{"formula": "Al₂BAs₃", "case": "(010)-oriented slab, approximately 11 Å thick, indexed in the ordered unit cell, with Sb on the outermost As sites", "xc": "mBEEF", "density of electronic states g(E) within roughly 0.2 eV on either side of the Fermi level [states/eV per atom]": 0.090}
{"formula": "(010)-oriented BaPt₂AsSb surface", "sg": "P2₁/m", "case": "6.9 Å slab", "xc": "DFT (PBEsol)", "remark": "doubtful: the cell's symmetry or starting geometry may have kept it from a lower structure", "E_surf [J/m²]": 0.84}
{"formula": "(110)-oriented Ti₈N₃O₂ surface", "sg": "C2/m", "case": "5.0 Å slab", "xc": "DFT (r2SCAN)", "density of electronic states g(E) within roughly 0.2 eV on either side of the Fermi level [states/eV per atom]": 0.731}
{"formula": "RbMgAgTe₂", "case": "(100)-oriented slab, ≈9-Å-thick layer", "xc": "N12-SX", "electron affinity (EA) [eV]": 2.24}
{"formula": "Al₄P₃As", "sg": "Amm2", "case": "neutral vacant arsenic site, 32-site supercell, all Δμ = 0 relative to the elemental phases", "xc": "DFT (r2SCAN)", "formation enthalpy [eV]": 4.48}
{"formula": "GdScSi", "sg": "I4/mmm", "xc": "SevenNet-l3i5 (machine-learned potential)", "cell volume per atom [Å³ per atom]": 23.2}
{"formula": "Ti₂PtCu", "sg": "P4/mmm", "case": "neutral carbon interstitial defect, 32-site supercell, all Δμ = 0 relative to the elemental phases", "xc": "DFT (PBEsol)", "formation enthalpy [eV]": -0.20}
{"formula": "La₉Ru₄In₅", "sg": "I4/mmm", "xc": "hybrid DFT (HSE06)", "density of electronic states g(E) within roughly 0.4 eV on either side of the Fermi level [states/eV per atom]": 0.516}
{"formula": "A15 trimolybdenum silicide", "sg": "Pm3̄n", "case": "copper replacing molybdenum, 1 in every 24 substituted", "xc": "DFT (LDA)", "density of electronic states g(E) within roughly 0.4 eV on either side of the Fermi level [states/eV per atom]": 0.513}
{"formula": "Cs2KNiF6", "sg": "Fm-3m", "case": "(110) surface, 9.4 Å film", "xc": "WC", "remark": "doubtful: it includes the strain energy of another functional's geometry", "E_surf [J/m²]": 0.35}
{"formula": "(010)-oriented LaBiO₂Se surface", "sg": "P2₁/m", "case": "4.1 Å slab", "xc": "hybrid DFT (HSE06)", "mean nearest-neighbor separation [Å]": 2.303, "film thickness measured between the outermost atomic centers [Å]": 2.107, "smallest interatomic separation [Å]": 2.093}
{"formula": "Ta₃NbS₈", "sg": "Immm", "xc": "PET-OMAD-S (machine-learned potential)", "cell volume per atom [Å³ per atom]": 19.5}
{"formula": "(110)-oriented HfPd₂Cu surface", "sg": "P4/mmm", "case": "4.7 Å slab", "xc": "r2SCAN+rVV10+SOC", "remark": "doubtful", "work function [eV]": 4.24}
{"formula": "YRh3Sn2", "sg": "P6mm", "xc": "hybrid DFT (HSE06)", "density of electronic states g(E) within roughly 0.4 eV on either side of the Fermi level [states/eV per atom]": 0.240}
{"formula": "TiPt₂Al₄", "sg": "R3̄m", "xc": "DFT (PBEsol)", "cell volume per atom [Å³ per atom]": 15.6}
{"formula": "(001)-oriented monazite-type lead(II) selenate surface", "case": "7.0 Å slab", "xc": "hybrid DFT (HSE06)", "calculated E_gap [eV]": 4.96, "observed": "bulk PbSeO4 (P21/c): band gap = 4.3 eV (powder, diffuse reflectance)"}
{"formula": "CoPt₂Rh₁₂", "sg": "I4/m", "xc": "DFT (r2SCAN)", "magnetic moment per atom [μ_B/atom]": 0.25}
{"formula": "Mn2AlB2 MAB phase", "sg": "Cmmm", "case": "Sn substituting for Al, 1 in 5", "xc": "MS-B86bl", "remark": "doubtful: the cells may be in different spin or electronic states, so their differences needn't come from the stated change", "electron spin polarization in an energy window around EF [%]": 22.98, "net μ_spin per cell [μB]": 5.261, "maximum site-projected spin moment [μB]": 0.747}
{"formula": "CoPt₂Ni₄", "sg": "R3m", "xc": "r2SCAN+rVV10", "density of electronic states g(E) within roughly 0.2 eV on either side of the Fermi level [states/eV per atom]": 0.859, "electron spin polarization in an energy window around EF [%]": -64.54, "maximum site-projected spin moment [μB]": 2.064}
{"formula": "Ba₂MgAu₄Ge₃", "sg": "P4̄m2", "case": "neutral antisite gold on the germanium sublattice (4-fold site), 30-site supercell, all Δμ = 0 relative to the elemental phases", "xc": "SevenNet-0 (machine-learned potential)", "formation enthalpy [eV]": -0.17}
{"formula": "Ta₇NbC₄", "sg": "P3m1", "case": "chlorine replacing carbon (site 4 of 4), 1 in every 16 substituted", "xc": "DFT (r2SCAN)", "cell length a [Å]": 3.128, "c-axis lattice parameter [Å]": 19.84, "mean distance between the dopant and its 6 nearest neighbours [Å]": 2.340, "volume change per atom [%]": 1.259}
{"formula": "(111)-oriented HoTl₃ surface", "sg": "Pm3̄m", "case": "10.8 Å slab", "xc": "DFT (PBEsol)", "magnetic moment per atom [μ_B/atom]": 0.87}
{"formula": "Heusler MnCo2Si", "sg": "Fm-3m", "case": "Ta substituting for Mn, 1 in 8", "xc": "DFT (PBEsol)", "substitution energy E_sub [eV]": 0.27}
{"formula": "(110)-oriented Mg₅ZnO₆ surface", "sg": "P4̄m2", "case": "7.9 Å slab", "xc": "HLE16", "electron affinity (EA) [eV]": 2.61}
{"formula": "Pd₆InSb", "sg": "I4/mmm", "xc": "hybrid DFT (HSE06)", "formation energy from the elements [eV per atom]": -0.49}
{"formula": "BaNi₂As₂O₈", "sg": "R3̄", "case": "indium replacing nickel, 1 in every 8 substituted", "xc": "HLE16", "net μ_spin per cell [μB]": 13, "maximum site-projected spin moment [μB]": 1.501}
{"formula": "HfTi₃C₂N₂", "sg": "P4/mmm", "case": "neutral vacant nitrogen site (next to 6 Ti), 32-site supercell, all Δμ = 0 relative to the elemental phases", "xc": "vdW-DF3-opt2", "remark": "doubtful: it includes the strain energy of another functional's geometry", "formation enthalpy [eV]": 2.67}
{"formula": "(112̄0)-oriented NiCo₂Ge₂ surface", "sg": "P6̄m2", "case": "5.8 Å slab", "xc": "r2SCAN+rVV10", "remark": "not the ground state", "calculated E_gap [eV]": 0.00}
{"formula": "(001)-oriented PtAu surface", "sg": "P4/nmm", "case": "8.1 Å slab", "xc": "DFT (PBEsol)", "work function [eV]": 5.35}
{"formula": "Hf₃B₂Bi", "sg": "P6₃/mmc", "xc": "TM", "remark": "doubtful", "density of electronic states g(E) within roughly 0.4 eV on either side of the Fermi level [states/eV per atom]": 0.412}
{"formula": "Ag2In3Bi", "sg": "Fmm2", "xc": "DFT (PBEsol)", "cell volume per atom [Å³ per atom]": 22.9}
{"formula": "rubidium difluoroiodate (RbIO₂F₂)", "sg": "Pca2₁", "case": "(100) face, 12.7 Å slab", "xc": "r2SCAN+rVV10", "ionization potential [eV]": 6.49}